First-principles data

BaSO4 (barium sulfate) (#62) was studied in B3LYP, where its theoretical VBM–CBM gap equals 8.15 eV.
Measurements on Fe2O3 (R-3c) find an ordered moment of 5 μB (α, corundum, for Fe). Within r²SCANh, alpha-Fe2O3 (R-3c) is found to have a spin contribution to the Fe magnetic moment of 3.87 μB.
Experimentally, Li2In2SiS6 (Cc) has a = 12.074, b = 7.022, c = 12.08 Å (single crystal, 296 K, single-crystal diffraction, on the paper's own axes). Within HSEsol, Li2In2SiS6 (#9) is found to have a unit-cell parameter a of 12.033 Å, a length of lattice vector b of 7.006 Å, a c lattice constant of 12.017 Å and an angle between the a and c axes of 110.17 °.
In experiments on BeCl2 (Ibam), the volume is 22.58 Å³/atom (diffraction). alpha-beryllium chloride was studied in GGA-PBEsol, where its volume equals 25.9 Å^3/atom.
Bi2MnTe4 (manganese bismuth telluride) (#166) was studied in PBE, Reuss's bound, as under hydrostatic pressure, where its incompressibility equals 10 GPa.
Tl2Hg3Se4 (C2/c) was studied in BLYP (remark: it relaxed far from the starting structure), where its formation energy per atom equals -0.21 eV per atom.
In the lab, Mn2SiO4 (Pnma) shows a bulk modulus of 128.8 GPa (olivine, single crystal, 298 K, adiabatic, Hill average of single-crystal constants, resonance). tephroite (manganese orthosilicate) was studied in BLYP, where its incompressibility equals 107 GPa.
In the lab, TlI (Cmcm) shows a band gap of 2.87 eV (single crystal, 2 K, polarised reflectance). Within MS2, CsCl-type thallium iodide (#221) is found to have a theoretical VBM–CBM gap of 1.75 eV.